| Compound | Space group | Case | Theory | Result | experiment |
|---|---|---|---|---|---|
| IrPtGe2Si2 | R-3m, no. 166 | -1.2% (0001) biaxial strain | r2SCAN | average volume per atom 16.4 A^3/atom | - |
| Se2S | P1, no. 1 | (001) biaxial strain, ε∥ = -3.6%, ε⊥ = 0 | r²SCAN+rVV10 | directionally averaged hole effective mass (harmonic mean) 0.856 mₑ; energy relative to the unstrained structure 7.985 meV/atom; average in-plane stress (σxx + σyy)/2 (tensile > 0) -1.232 GPa | - |
| lead telluride (PbTe) | P63/mmc, no. 194 | +1% strain applied along the [0001] axis | SCAN | average volume per atom 34.7 A^3/atom | unstrained PbTe (Fm-3m): volume 33.36 Å³/atom (120 K, diffraction) |
| In4AlP4Sb | R3m | -1% uniaxial strain along [0001] | PBEsol | energy relative to the unstrained structure 0.844 meV/atom; uniaxial stress (tension positive) -1.026 GPa | - |
| In2Ti2O7 | C2/m, no. 12 | -1% (001) biaxial strain | vdW-DF | calculated band gap 2.91 eV | - |
| Ba2ScTaO6 | P4/mmm, no. 123 | uniaxial [001] strain of -1.5%, laterally clamped | PBEsol | mean nearest-neighbour (NN) spacing 2.155 Å; minimum distance from O to its nearest neighbors 1.934 Å; longest O–neighbour distance in the first coordination sphere 2.143 Å | - |
| HgZn4S3Se2 | I-4m2, no. 119 | - | PET-MAD-S 1.6 (machine-learned potential) | average volume per atom 22.0 A^3/atom | - |
| LaCoGe3 | I4mm, no. 107 | - | r²SCAN-L | electronic density of states near the Fermi level (within about 0.2 eV) 0.377 states/eV per atom | - |
| MgCuSTe | P4/mmm | - | PET-OMat-S (machine-learned potential) | average volume per atom 20.2 A^3/atom | - |
| ZnHgSe2 | P21/m | - | r²SCAN+rVV10 | directionally averaged hole effective mass (harmonic mean) 0.218 mₑ | - |
| Co3Ni | P4/mmm, no. 123 | - | r2SCAN | electronic density of states near the Fermi level (within about 0.2 eV) 0.778 states/eV per atom; average vF 3.711 10⁵ m/s; DOS spin polarization near EF -65.18 %; maximum atom-resolved spin moment 1.967 μ_B; element-resolved orbital moment for the most magnetic element 0.079 μ_B | - |
| silver gallium telluride (AgGaTe2) | I-42d, no. 122 | +0.5% strain applied along the [110] axis | r2SCAN | effective mass of electrons 0.08 mₑ | - |
| PbMn2N3 | Cmcm, no. 63 | - | PBEsol+DMFT | maximum dynamically screened moment of a d shell in the paramagnetic state 0.398 μ_B; largest unscreened (instantaneous) d-shell local moment 1.976 μ_B; m*/m_band 1.450 | - |
| Cu2GeS3 | Imm2 | - | r2SCAN | longest S–neighbour distance in the first coordination sphere 2.357 Å | - |
| Sc4PtNi2Sn | R-3m, no. 166 | in the Sc4PtNi2Ga lattice | r2SCAN | bulk modulus B 139 GPa | - |
| C8H6N2O2Se4 | P-1, no. 2 | 1.5 GPa | BEEF-vdW | calculated band gap 0.49 eV | - |